DFT results

1. α-lanthanum metaborate: r2SCAN+rVV10 volume 10.4 Å³/atom [expt.: volume 10.53 Å³/atom (diffraction)]
2. LiOH·H2O (Pm): r2SCAN+rVV10 formation energy per atom -1.37 eV atom⁻¹ [expt.: LiOH(H2O) (C2/m): formation enthalpy -788 kJ/mol]
3. Ag1 I2 Na1 (P4/mmm): r2SCAN clamped-ion permittivity ε_∞ computed with the r2SCAN functional 4.74
4. Cl11 I4 Mn2 Na11 (I-4m2): r2SCAN+U+rVV10 volume 25.6 Å³/atom
5. selenium monobromide (R-3): r2SCAN+D4 magnetic moment per atom 0.00 μ_B/atom
6. Mg1 Mn4 Te5 (Cmcm): r2SCAN+rVV10 formation energy per atom -0.64 eV atom⁻¹
7. Ag1 Ba1 C4 Rb1 (I4mm): r2SCAN formation energy per atom 0.21 eV atom⁻¹
8. SrFe2P4 (I4/mmm): r2SCAN magnetic moment per atom 0.00 μ_B/atom
9. PdSn2Bi (P-3m1): r2SCAN density 8.87 g/cm3, energy above the lowest-energy combination of other phases 56 meV/atom, cohesive energy 3.42 eV atom⁻¹, N(E_F) 0.35 per eV per atom
10. rubidium stannate (Cmcm): an optimally tuned hybrid with spin-orbit coupling calculated electronic band gap 5.15 eV
11. Ba11Sb4Se5 (C2/m): HSE06 calculated electronic band gap 0.70 eV
12. Ba5Te4Se (I4/m): r2SCAN+rVV10 volume 41.7 Å³/atom